DFT results

GGA-PBEsol run on LiAgF2 (R-3m) finished: formation energy = -1.95 eV per atom
GGA-PBEsol run on Bi8O8Te3Se (C2/m) finished: formation energy = -0.96 eV per atom
RPBE run on nickel monosilicide (NiSi) (#59) finished: formation energy = -0.40 eV per atom; vs lab value: NiSi (Pnma): formation enthalpy = -20.5 kcal/mol (298 K, listed as formation energy)
r²SCAN run on potassium monofluorophosphate (K2PO3F) (#62) finished: formation energy = -2.64 eV per atom
PET-OMAD-S (machine-learned potential) run on PtPd (C2/m) finished: formation energy = -0.04 eV per atom
SevenNet-l3i5 (machine-learned potential) run on double perovskite ReLiBa2O6 (#225) finished: formation energy = -2.33 eV per atom
optB88-vdW run on 3R-molybdenum diselenide finished: formation energy = -0.66 eV per atom; vs lab value: MoSe2 (P63/mmc): formation enthalpy = -234.4 kJ/mol (298 K, fluorine combustion calorimetry)
GGA-PBE run on paratellurite (tellurium dioxide) (remark: doubtful: it includes the strain energy of another functional's geometry) finished: formation energy = -1.02 eV per atom; vs lab value: formation enthalpy = -325.5 kJ/mol, or -1.125 eV/atom (298 K)
GGA-PBE run on WGeSi (#107) finished: formation energy = -0.10 eV per atom
rSCAN run on Sb2O3 (P21/c) (remark: doubtful: it includes the strain energy of another functional's geometry) finished: formation energy = -1.46 eV per atom; vs lab value: Sb4O6 (solid I): formation enthalpy = -1417.1 kJ/mol (298 K)
rev-vdW-DF2 run on FeVBr6 (#146), ultrathin sheet, 1 layer (remark: not the ground state) finished: formation energy = -0.83 eV per atom
SCAN run on PdPtGeSi (#31) (remark: doubtful: it includes the strain energy of another functional's geometry) finished: formation energy = -0.66 eV per atom
GGA-PBE run on PtWTa2Si2Ge2 (#6) finished: formation energy = -0.06 eV per atom
LDA run on Al3NAs2 (#119) (remark: doubtful: it includes the strain energy of another functional's geometry) finished: formation energy = -0.56 eV per atom
PBE+D3(BJ) run on PtHfSe2Te2 (#6) finished: formation energy = -0.65 eV per atom
GGA-PBEsol run on MoTaN (#129) finished: formation energy = -0.91 eV per atom
PET-MAD-S 1.6+D3(BJ) (machine-learned potential) run on W2Se3Te (P21/m), sheet, 1 layer finished: formation energy = -0.39 eV per atom
PBE+D3(BJ) run on 4H-SnS2 (P63mc), sheet, 1 layer finished: formation energy = -0.46 eV per atom
PET-OMAD-S (machine-learned potential) run on TaMo2SbN2 (P4mm) finished: formation energy = -0.17 eV per atom
PBE+D3(BJ) run on rhombohedral bismuth selenide finished: formation energy = -0.40 eV per atom; vs lab value: formation enthalpy = -139 kJ/mol (at 298 K, by electromotive force measurements)
rev-vdW-DF2 run on ordered PtS0.5Se1.5 (#10) (remark: doubtful: it includes the strain energy of another functional's geometry) finished: formation energy = -0.39 eV per atom
r²SCAN run on Hg3Cd2ZnS3Te3 (#8) finished: formation energy = -0.40 eV per atom
PET-OMAD-S+D3(BJ) (machine-learned potential) run on ordered Bi4Te1.5Se1.5 (#12) finished: formation energy = -0.22 eV per atom
revTPSS run on germanium diselenide (GeSe2) (#43) (remark: doubtful: it includes the strain energy of another functional's geometry) finished: formation energy = -0.29 eV per atom; vs lab value: GeSe2 (P21/c): formation enthalpy = -102 kJ/mol, or -0.353 eV per atom (by combustion calorimetry in fluorine)